{"compound": "ZnC", "space_group": "P63/mmc", "system": "Ga substituting for Zn, 25% Ga", "method": "r²SCAN+D3(BJ)", "lattice constant a [Å]": 2.491, "mean distance from the doped site to its 6 nearest neighbours [Å]": 2.491}
{"compound": "Al7Cu2Ca3", "space_group": "C2/m", "method": "PBEsol", "lattice constant a [Å]": 9.590, "lattice constant b [Å]": 5.536, "lattice constant c [Å]": 9.081}
{"compound": "bismuth tantalate", "space_group": "P-1", "system": "Ta-site Hf (site 2 of 2), 1 in 4", "method": "HSE06", "lattice constant a [Å]": 5.519, "lattice constant b [Å]": 7.736, "lattice constant c [Å]": 7.759, "mean distance from the doped site to its 6 nearest neighbours [Å]": 2.090, "change in volume per atom [%]": -0.974}
{"compound": "4H-silicon carbide", "system": "C-site As (site 2 of 2), 25% As", "method": "r2SCAN", "lattice constant a [Å]": 3.163, "lattice constant c [Å]": 11.28, "mean distance from the doped site to its 4 nearest neighbours [Å]": 2.330, "change in volume per atom [%]": 18.25}
{"compound": "FeCuBr3I", "space_group": "P1", "system": "Br-site S (site 2 of 3), 1 in 12", "method": "r2SCAN", "lattice constant a [Å]": 5.819, "lattice constant b [Å]": 5.892, "lattice constant c [Å]": 6.777, "mean distance from the doped site to its 2 nearest neighbours [Å]": 2.144, "change in volume per atom [%]": -1.525}
{"compound": "Ge2Sb4SeTe7", "space_group": "Pm", "method": "r²SCAN+rVV10", "lattice constant a [Å]": 7.282, "lattice constant b [Å]": 4.216, "lattice constant c [Å]": 14.16}
{"compound": "Li2Cs3Br5", "space_group": "Cm", "system": "Br-site Se (3-fold site), 1 in 15", "method": "r2SCAN", "lattice constant a [Å]": 7.484, "lattice constant b [Å]": 25.46, "lattice constant c [Å]": 4.411, "mean distance from the doped site to its 3 nearest neighbours [Å]": 2.595, "change in volume per atom [%]": -0.216}
{"compound": "La2Pd3AuGa4", "space_group": "P-4m2", "method": "r2SCAN", "lattice constant a [Å]": 4.456, "lattice constant c [Å]": 10.04}
{"compound": "rock-salt aluminum nitride", "system": "Al-site Sb, 1 in 27", "method": "r2SCAN", "lattice constant a [Å]": 4.089, "mean distance from the doped site to its 6 nearest neighbours [Å]": 2.214, "change in volume per atom [%]": 3.811}
{"compound": "Y9In3N2", "space_group": "P-3m1", "system": "P substituting for N, 1 in 4", "method": "r2SCAN", "lattice constant a [Å]": 6.933, "lattice constant c [Å]": 8.533, "mean distance from the doped site to its 6 nearest neighbours [Å]": 2.594, "change in volume per atom [%]": 4.383}
{"compound": "TcSr2O4", "space_group": "I4/mmm", "method": "r2SCAN", "lattice constant a [Å]": 3.850, "lattice constant c [Å]": 12.95, "density [g/cm³]": 5.835, "mean distance to the nearest neighbour [Å]": 2.124, "shortest distance between two atoms [Å]": 1.925, "experimental value": "a = 3.902, c = 12.72 Å (X-ray powder diffraction)"}
{"compound": "PdRuGeSi", "space_group": "Pmn2_1", "method": "r2SCAN", "lattice constant a [Å]": 3.167, "lattice constant b [Å]": 5.683, "lattice constant c [Å]": 6.499}
{"compound": "IrRh5Pt2Al8", "space_group": "Fmmm", "method": "r2SCAN", "remark": "doubtful: the k-mesh, or the interpolation on it, may be too coarse", "lattice constant a [Å]": 6.419, "lattice constant b [Å]": 8.219, "lattice constant c [Å]": 16.44}
{"compound": "rhodium diantimonide", "space_group": "P2_1/c", "method": "r2SCAN", "lattice constant a [Å]": 6.659, "lattice constant b [Å]": 6.606, "lattice constant c [Å]": 6.738, "density [g/cm³]": 8.651, "mean distance to the nearest neighbour [Å]": 2.629, "β of the conventional cell [°]": 116.2, "experimental value": "a = 6.616, b = 6.56, c = 6.686 Å (powder, on the paper's own axes), density = 8.867 g/cm³ (arsenopyrite, 298 K)"}
{"compound": "In4GaAsSb4", "space_group": "Imm2", "method": "r2SCAN", "lattice constant a [Å]": 4.516, "lattice constant b [Å]": 4.516, "lattice constant c [Å]": 31.91, "density [g/cm³]": 5.567, "mean distance to the nearest neighbour [Å]": 2.740, "shortest distance between two atoms [Å]": 2.690}
{"compound": "La6AgIn5", "system": "(010) film, about 8 Å thick ({110} on the underlying cubic axes)", "method": "PBEsol", "lattice constant a [Å]": 5.441, "lattice constant b [Å]": 7.862, "mean distance to the nearest neighbour [Å]": 3.293, "height between the outermost atoms [Å]": 5.623}
{"compound": "ThLi2Rb2O4", "space_group": "C2/m", "system": "Th-site Ta, 25% Ta", "method": "r2SCAN", "lattice constant a [Å]": 12.54, "lattice constant b [Å]": 3.596, "lattice constant c [Å]": 6.725, "mean distance from the doped site to its 6 nearest neighbours [Å]": 2.028, "change in volume per atom [%]": -2.522}
{"compound": "Al2Ga3ScN6", "space_group": "P-4m2", "method": "r2SCAN", "lattice constant a [Å]": 3.196, "lattice constant c [Å]": 13.54}
{"compound": "Pb6CdTe7", "space_group": "I4/mmm", "system": "Ga substituting for Pb (site 2 of 3), 1 in 12", "method": "r2SCAN", "lattice constant a [Å]": 4.546, "lattice constant c [Å]": 45.16, "mean distance from the doped site to its 6 nearest neighbours [Å]": 3.196, "change in volume per atom [%]": -1.704}
{"compound": "AlBaBO3F2", "space_group": "P-62c", "method": "HSE06", "lattice constant a [Å]": 4.889, "lattice constant c [Å]": 9.481, "experimental value": "a = 4.888, c = 9.403 Å (single crystal, 296 K, single-crystal X-ray diffraction)"}
{"compound": "Ag3SbF12", "space_group": "P-1", "method": "r2SCAN", "lattice constant a [Å]": 5.345, "lattice constant b [Å]": 5.710, "lattice constant c [Å]": 7.916}
{"compound": "AgBi2Se3Cl", "space_group": "P21/m", "system": "S substituting for Cl, 1 in 4", "method": "r2SCAN", "lattice constant a [Å]": 8.075, "lattice constant b [Å]": 4.151, "lattice constant c [Å]": 11.13, "mean distance from the doped site to its 2 nearest neighbours [Å]": 2.760, "change in volume per atom [%]": -0.892}
{"compound": "Cu3NiTi4", "space_group": "Pmm2", "method": "r2SCAN", "lattice constant a [Å]": 3.080, "lattice constant b [Å]": 6.170, "lattice constant c [Å]": 5.871, "density [g/cm³]": 6.560, "mean distance to the nearest neighbour [Å]": 2.548, "mean distance from Ti to its 14 nearest neighbours [Å]": 2.840}
{"compound": "Co3Fe5B8", "space_group": "Cm", "system": "Co-site Pt (site 1 of 2), 1 in 6", "method": "r2SCAN", "remark": "doubtful", "lattice constant a [Å]": 10.96, "lattice constant b [Å]": 5.919, "lattice constant c [Å]": 4.016, "mean distance from the doped site to its 7 nearest neighbours [Å]": 2.255, "change in volume per atom [%]": 3.460}